First-principles data

1. NaCl-type SmTe, 4f electrons treated as valence: PBEsol aggregate shear modulus 26.3 GPa, polycrystalline elastic modulus E 65.4 GPa, ν (polycrystalline) 0.241, elastic stiffness coefficient c$_{11}$ 120 GPa, elastic stiffness coefficient c$_{12}$ 3.0 GPa, elastic stiffness coefficient c$_{13}$ 3.0 GPa
2. half-Heusler LaPdBi: r2SCANh E$_{form}$ -1.20 eV/atom
3. HfRh (space group Pm-3m): revPBE v$_L$ 3.94 km s⁻¹, transverse sound velocity v$_t$ 1.39 km s⁻¹, Debye temperature θ$_D$ 173 K [experimental value: HfRh (phase not stated): Debye temperature 270 K (calorimetric, annealed 3 h at 1600 °C, low-temperature specific heat)]
4. orthorhombic BeSiN$_2$ (space group Pna2$_1$): rev-vdW-DF2 lattice parameter a 4.988 Å, b 5.759 Å, length of lattice vector c 4.692 Å [experimental value: a = 2.869, c = 4.668 Å (mean value; basic cell, superstructure ignored, on the paper's own axes)]
5. AgCd$_2$GaS$_4$ (silver cadmium gallium sulfide) (space group Pmn2$_1$): optB86b-vdW E$_{form}$ -0.58 eV/atom
6. CuFeS2 (space group I-42d): HSE06 computed direct gap E$_g$^dir 1.73 eV [experimental value: CuFeS2 (I-42d): smallest direct gap 0.76 eV (film, spectroscopic ellipsometry)]
7. triclinic CuWO$_4$: rev-vdW-DF2 aggregate shear modulus 52.3 GPa, polycrystalline elastic modulus E 135 GPa, ν (polycrystalline) 0.288, elastic stiffness coefficient c$_{11}$ 169 GPa, elastic stiffness coefficient c$_{12}$ 102 GPa, elastic stiffness coefficient c$_{13}$ 94.9 GPa
8. PtS (space group P42/mmc): r2SCAN+rVV10 lattice parameter a 3.474 Å, length of lattice vector c 6.117 Å [experimental value: a = 3.477 Å (tetragonal)]
9. CdP$_4$ (cadmium phosphide) (space group P2$_1$/c), r2SCAN-optimized structure: HSE06 computed bandgap energy 1.03 eV [experimental value: band gap 1.15 eV (monoclinic, polycrystal, thermal gap from electrical measurements, resistivity and Hall constant)]
10. NbMn2 (space group P63/mmc): r2SCAN0 cell volume per atom 16.9 Å3/atom
11. BaMn2Sb2 (space group I4/mmm): vdW-DF3-opt2 μ$_{spin}$(Mn) 3.58 Bohr magnetons [experimental value: ordered moment 3.83 μB (tetragonal ThCr2Si2-type, single crystal, for Mn, 6 K, single-crystal neutron diffraction)]
12. chalcopyrite CuInTe$_2$: AM05 aggregate shear modulus 21.3 GPa, polycrystalline elastic modulus E 55.7 GPa, ν (polycrystalline) 0.306, elastic stiffness coefficient c$_{11}$ 65.8 GPa, elastic stiffness coefficient c$_{12}$ 39.4 GPa, elastic stiffness coefficient c$_{13}$ 38.7 GPa [experimental value: Young's modulus 64 GPa (chalcopyrite, ultrasound), Poisson's ratio 0.313]
13. K$_2$EuGeSe$_5$ (space group P2$_1$/c): vdW-DF2 (remark: it relaxed far from the starting structure) lattice parameter a 12.220 Å, b 10.293 Å, length of lattice vector c 9.102 Å, ∠(a, c) 89.39 degrees
14. MAX-phase Ti$_2$GaN: optB88-vdW bulk elastic modulus 160 GPa [experimental value: bulk modulus 189 GPa (hexagonal, fit to compression data up to about 50 GPa)]
15. La10OSe14 (space group I41/acd): r2SCAN0 cell volume per atom 26.9 Å3/atom [experimental value: volume 26.70 Å³/atom (293 K, diffraction)]
16. pyrite-type NiS2 (space group Pa-3): r2SCAN+rVV10 aggregate shear modulus 72.9 GPa, polycrystalline elastic modulus E 175 GPa, ν (polycrystalline) 0.203, elastic stiffness coefficient c$_{11}$ 201 GPa, elastic stiffness coefficient c$_{12}$ 47.4 GPa, elastic stiffness coefficient c$_{13}$ 47.4 GPa
17. PtAs$_2$ (platinum arsenide) (space group Pa$\bar{3}$): revTPSS elastic stiffness coefficient c$_{33}$ 313 GPa, elastic stiffness coefficient c$_{44}$ 72.8 GPa, elastic stiffness coefficient c$_{66}$ 72.8 GPa
18. SmPd2Al3 (space group P6/mmm): r2SCAN+D3 lattice parameter a 5.376 Å, length of lattice vector c 4.196 Å [experimental value: a = 5.413, c = 4.2 Å (diffraction)]
19. LiSn$_2$As$_2$ (lithium tin arsenide) (space group R$\bar{3}$m): r2SCAN, corrected for spin-orbit coupling E$_{form}$ -0.29 eV/atom
20. CdO (space group Fm-3m): MS2 (remark: the same as without the splitting, since it is a metal in MS2) maximum phonon frequency at Γ with the non-analytical term correction 262 1/cm [experimental value: zone-centre LO phonon 527 cm⁻¹ (cubic)]
21. dimorphite (As$_4$S$_3$): vdW-DF-cx E$_{form}$ -0.09 eV/atom
22. Ti$_2$SnC MAX phase: r2SCAN+D3 elastic stiffness coefficient c$_{33}$ 293 GPa, elastic stiffness coefficient c$_{44}$ 109 GPa, elastic stiffness coefficient c$_{66}$ 101 GPa
23. rock-salt KBr (space group Fm$\bar{3}$m): LAK E$_{form}$ -2.00 eV/atom [experimental value: formation enthalpy -393.8 kJ/mol (B1, 298.15 K)]
24. Ba$_3$Dy$_2$P$_4$S$_{16}$ (space group Pbcn): LDA cell volume per atom 23.1 Å3/atom [experimental value: volume 24.72 Å³/atom (293 K, diffraction)]
25. Cs$_3$Sb$_2$Br$_9$ (space group P$\bar{3}$m1): HSEsol lattice parameter a 7.885 Å, length of lattice vector c 9.650 Å [experimental value: a = 7.902, c = 9.712 Å (layered vacancy-ordered perovskite, 300 K, powder XRD)]
26. paraelectric SbSI: r2SCAN+rVV10 atomisation energy per atom 2.82 eV/atom
27. Zn$_3$In$_2$S$_6$ (zinc indium sulfide) (space group P3m1): r2SCANh computed direct gap E$_g$^dir 0.77 eV [experimental value: band gap 2.8 eV (optical absorption)]
28. Na$_2$CdSnS$_4$ (sodium cadmium tin sulfide) (space group C2), based on the r²SCAN-rVV10 crystal structure: DD-RSH-CAM with spin-orbit coupling computed bandgap energy 3.92 eV
29. Cr$_2$(SO$_4$)$_3$ (space group R$\bar{3}$): LDA computed direct gap E$_g$^dir 1.74 eV
30. Cs$_2$ZnGe$_3$S$_8$ (space group P2$_1$/c): AM05 cell volume per atom 30.2 Å3/atom [experimental value: volume 27.55 Å³/atom (293 K, diffraction)]
31. joegoldsteinite (MnCr$_2$S$_4$): LAK magnetic moment per atom 0.86 μ_B/atom [experimental value: saturation moment per atom 0.1857 μB (powder, 4.2 K, magnetisation)]
32. wurtzite MgTe: PBE0 cell volume per atom 33.8 Å3/atom [experimental value: volume 32.42 Å³/atom (diffraction)]